{"compound": "rhombohedral Na2TaNbO6", "space_group": "R3m", "method": "GGA-PBEsol", "remark": "doubtful", "hole effective mass (harmonic mean over directions) [m0]": 1.629}
{"compound": "monoclinic GaAlO3", "system": "Al_{Ga} (q = 0) defect, 30-atom cell", "method": "mBJ", "calculated maximum gap around the Fermi energy [eV]": 5.176, "calculated occupied-unoccupied gap [eV]": 5.176, "measured": "GaAlO3 (alloy, R-3c): band gap 6.45 eV (film, XPS energy-loss onset)"}
{"compound": "orthorhombic FeCo2Pt(110)", "space_group": "Pmmm", "system": "6.3 Å film", "method": "r²SCAN", "D(E) averaged from about 0.2 eV below to about 0.2 eV above E_F [states/eV per atom]": 0.930, "spin polarization P close to the Fermi level [%]": -71.26, "max. atomic spin moment m_s [μ_B]": 3.121}
{"compound": "trigonal IrTe2(10-10)", "space_group": "P-3m1", "system": "10.2 Å film", "method": "GGA-PBE", "average nearest-neighbor distance ⟨d_NN⟩ [Å]": 2.603, "film thickness (nucleus to nucleus) [Å]": 8.647, "shortest nearest-neighbor distance [Å]": 2.563}
{"compound": "cubic KF(001)", "space_group": "Fm-3m", "system": "8.1 Å film", "method": "GGA-PBE", "electron affinity χ [eV]": 0.86}
{"compound": "trigonal B2AsSb", "space_group": "P3m1", "method": "SevenNet-l3i5 (machine-learned potential)", "volume per atom [A^3/atom]": 15.8}
{"compound": "tetragonal In2SbAs", "space_group": "P-4m2", "system": "Vac_{Sb} (q = 0) defect, 32-atom cell, from the pure elements", "method": "RPBE", "remark": "doubtful: it includes the strain energy of another functional's geometry", "formation energy E_f [eV]": 1.85}
{"compound": "trigonal NiCuIn(11-20)", "space_group": "P3m1", "system": "4.2 Å film", "method": "LDA", "γ_surf [J/m²]": 1.34}
{"compound": "GeSi2", "space_group": "Imma", "system": "(010) surface, 5.8 Å film, hydrogen-capped", "method": "GGA-PBE", "electron affinity χ [eV]": 3.12}
{"compound": "trigonal Ga6N3P2As", "space_group": "P3m1", "method": "PET-MAD-S 1.6 (machine-learned potential)", "stiffness matrix element C44 [GPa]": 53.39, "Hill-averaged Poisson ratio": 0.274, "empirically estimated Vickers hardness [GPa]": 9.047}
{"compound": "monoclinic Pb2Si3C5(100)", "space_group": "C2", "system": "15.0 Å film", "method": "r2SCAN+rVV10", "remark": "doubtful: it includes the strain energy of another functional's geometry", "γ_surf [J/m²]": 1.83}
{"compound": "CeAl3", "space_group": "Pm-3m", "system": "(111) surface, 14.9 Å film", "method": "GGA-PBEsol", "remark": "doubtful", "D(E) averaged from about 0.2 eV below to about 0.2 eV above E_F [states/eV per atom]": 1.593}
{"compound": "InS", "system": "sheet", "method": "revPBE+D3(BJ)", "VBM depth below vacuum [eV]": 6.29}
{"compound": "tetragonal SnSi5(100)", "space_group": "I-4m2", "system": "4.0 Å film, hydrogen-capped", "method": "PET-MAD-S 1.6 (machine-learned potential)", "E_surf with the bulk solid and H2 molecules as reference states [J/m²]": 0.255}
{"compound": "rhombohedral ZnGeN2(11-20)", "space_group": "R3m", "system": "8.0 Å film", "method": "GGA-PBEsol", "electron affinity χ [eV]": 5.13}
{"compound": "CuPt-ordered InGaAs2", "method": "GGA-PBEsol", "volume per atom [A^3/atom]": 25.5}
{"compound": "trigonal SrCd2As2(0001)", "space_group": "P-3m1", "system": "14.7 Å film", "method": "GGA-PBE", "remark": "doubtful: the gap is so narrow that the bands may be crossed or inverted", "calculated band gap [eV]": 0.10}
{"compound": "orthorhombic Li2CuAuO2", "space_group": "Fmmm", "method": "SevenNet-0 (machine-learned potential)", "volume per atom [A^3/atom]": 12.5}
{"compound": "TaNbCN", "space_group": "P3m1", "system": "neutral Nb vacancy, 36-atom cell, from the pure elements", "method": "r²SCAN", "remark": "doubtful: it includes the strain energy of another functional's geometry", "formation energy E_f [eV]": 4.11}
{"compound": "galena (PbS)", "space_group": "Fm-3m", "system": "(001) surface, 9.0 Å film", "method": "GGA-PBE", "electron affinity χ [eV]": 3.50, "measured": "PbS (Fm-3m): electron affinity 4.6 eV (300 K)"}
{"compound": "tetragonal NaLiGa2Te4(100)", "space_group": "I-4", "system": "13.5 Å film", "method": "HSE06@PBE", "VBM depth below vacuum [eV]": 5.79}
{"compound": "orthorhombic ZrTiSi2(100)", "space_group": "Pmn21", "system": "3.7 Å film", "method": "GGA-PBEsol", "remark": "doubtful: it includes the strain energy of another functional's geometry", "γ_surf [J/m²]": 2.13}
{"compound": "tetragonal CuGaSe2", "space_group": "P4/mmm", "method": "GGA-PBE", "D(E) averaged from about 0.4 eV below to about 0.4 eV above E_F [states/eV per atom]": 0.396}
{"compound": "high quartz (SiO2)", "method": "GGA-PBEsol", "remark": "doubtful: it includes the strain energy of another functional's geometry", "ΔH_f [eV per atom]": -2.87, "measured": "SiO2 (cristobalite): formation enthalpy -909.5 kJ/mol (298 K)"}
{"compound": "hexagonal GaNbC2", "space_group": "P63mc", "system": "Vac_{Ga} (q = 0) defect, 32-atom cell", "method": "GGA-PBEsol", "mean outward displacement of first-shell atoms from the defect site [Å]": 0.132, "maximum atomic displacement in the host lattice [Å]": 0.196}
{"compound": "tetragonal Mg2SnSiN4(100)", "space_group": "I-4", "system": "7.1 Å film", "method": "GGA-PBEsol", "average nearest-neighbor distance ⟨d_NN⟩ [Å]": 1.855, "film thickness (nucleus to nucleus) [Å]": 6.360, "shortest nearest-neighbor distance [Å]": 1.711}
{"compound": "orthorhombic Zr2Sc4VTe2", "space_group": "Amm2", "method": "r2SCAN+rVV10", "remark": "doubtful: it includes the strain energy of another functional's geometry", "energy relative to the composition-weighted average of Zr6VTe2 and Sc6VTe2 in their P-62m forms [meV atom⁻¹]": -30.02}
{"compound": "hexagonal MoSSe", "space_group": "P63mc", "system": "sheet, 3 layers", "method": "LDA", "remark": "doubtful", "electron affinity χ [eV]": 5.77}
{"compound": "wurtzite CdO", "system": "Vac_{Cd} (q = 0) defect, 36-atom cell, Cd-rich", "method": "GGA-PBEsol", "formation energy E_f [eV]": 4.94}
{"compound": "monoclinic Al3Ga5As8", "space_group": "Cm", "method": "r²SCAN", "calculated band gap [eV]": 1.46}
{"compound": "monoclinic TaNO(001)", "space_group": "C2/m", "system": "19.2 Å film", "method": "GGA-PBE", "calculated band gap [eV]": 1.75, "measured": "bulk TaNO (C2/m): optical gap 2.15 eV (roughly, at an unstated temperature)"}
{"compound": "thortveitite-type In2Ge2O7(110)", "system": "15.9 Å film", "method": "BLYP", "remark": "doubtful: it includes the strain energy of another functional's geometry", "γ_surf [J/m²]": 0.57}